CoZr2Si2 (space group Immm, #71) | r2SCAN meta-GGA | ΔEf: -0.9 eV atom⁻¹
Ca2Ge3O8 (space group C2/m) | r2SCAN meta-GGA | computed minimum direct energy gap: 4.145 eV
ilmenite nickel(II) titanate (space group R-3, #148) | DFT (PBEsol) (remark: not the ground state) | net spin moment: 0.4 μB per atom [expt.: saturation moment per atom = 0.446 μB (in a saturating field, 1.5 K, pulsed-field magnetisation)]
ZnPdLa (space group Pnma, #62), -2% uniaxial strain along [001] | SevenNet-l3i5 (machine-learned potential) | average volume per atom: 22 Å³/atom